DFT results

Formula  Symmetry  Case  experiment  Method  Remark  Result
Bi2Se2O9  P4_12_12, tetragonal  temperature: 300  -  Boltzmann equation in PET-MAD, on a structure that the potential relaxed and DFT didn't  -  mean relative phonon linewidth at room temperature (BTE, machine-learning potential) 21.40 %
PdBe2  Pnma  -  -  r²SCAN  -  crystal density 6.76 g cm⁻³; E_compound − E_competing phases 21 meV per atom; E_coh 4.33 eV/atom; total DOS at the Fermi energy 0.23 per eV per atom
NiTiSb  P6_3mc, hexagonal  -  -  r2SCAN+rVV10  -  crystal density 7.51 g cm⁻³; E_coh 4.76 eV/atom; total DOS at the Fermi energy 0.422 per eV per atom
MgTiP2O8  C2/m, monoclinic  -  -  r²SCAN  -  G-modulus 69 GPa; E 164 GPa
Al3Fe2Te2  P2/m, monoclinic  -  -  r²SCAN  -  B_0 33 GPa
IrO3  R-3c, rhombohedral  -  -  r²SCAN  -  B_0 131 GPa
Bi2AgTlSe4  R-3m, rhombohedral  -  -  r2SCAN+rVV10  -  formation enthalpy -0.42 eV/atom
Tc2VSi(110)  P4/mmm, tetragonal  -  -  PBEsol  -  E_surf 2.59 J/m^2
TiHfSc  P-6m2, hexagonal  -  -  r²SCAN  -  G-modulus 58 GPa; E 139 GPa
ZnCdS2  I-42d, tetragonal  -  -  G0W0 with spin-orbit coupling  -  calculated energy band gap 2.91 eV
GaRu2Ge  Fm-3m, cubic  -  -  r2SCAN+rVV10  -  formation enthalpy -0.32 eV/atom
AlTl2Ge3SiBO12  I-4, tetragonal  -  -  HSE06  -  calculated energy band gap 5.60 eV
SrLaC4  Imma  -  -  r²SCAN  -  transparency bandwidth above the lowest plasmon energy 0.33 eV; hyperbolic bandwidth 0.12 eV; chroma C* 47; L* 38; CIE a* 45; b* value 14
BiAl3S3  R3m  -  -  r2SCAN+rVV10  -  V/N 23.6 Å³ per atom
W7Ti2La4O27  Cmmm, orthorhombic  wavelength: 633, thickness: 10  -  r²SCAN  -  CIE a* 35; b* value 42; chroma C* 55; solar absorptance of a flat surface 46 %; visible light transmission (VLT) at 10 nm film thickness 90 %; hyperbolic bandwidth 0.00 eV
WTaC  P3m1, trigonal  -  -  r²SCAN  -  magnetic moment per atom 0.00 μB/atom
BiSF(201)  P4/nmm, tetragonal  -  -  PBEsol  -  E_surf 0.45 J/m^2
MgGeO3  R3c  -  MgGeO3 (Pbca): optical gap = 5.68 eV (polycrystal, 295 K, diffuse reflectance)  G0W0 with spin-orbit coupling  -  calculated energy band gap 5.59 eV
AlDyO3  P6_3/mmc, hexagonal  -  -  r²SCAN  4f levels left out  calculated energy band gap 4.29 eV
CrPdF6  P-1, triclinic  -  -  r2SCAN+U  -  largest atomic magnetic moment 2.29 μ_B; net magnetization 0.00 T; lowest energy among non-FM spin configurations, referenced to FM -31 meV per magnetic atom
tetragonal rutile SnO2  -  -  band gap = 3.8 eV (rutile, powder, UV-vis-NIR diffuse reflectance)  G0W0 with spin-orbit coupling  -  calculated energy band gap 3.41 eV
SnMg4As2Se3  I-4m2, tetragonal  -  -  r²SCAN  -  magnetic moment per atom 0.00 μB/atom
Pb4S7(100)  C2, monoclinic  -  -  r2SCAN+rVV10  -  E_surf 0.19 J/m^2
AuBa(101)  Cmcm, orthorhombic  -  -  r²SCAN  -  electron work function 2.33 eV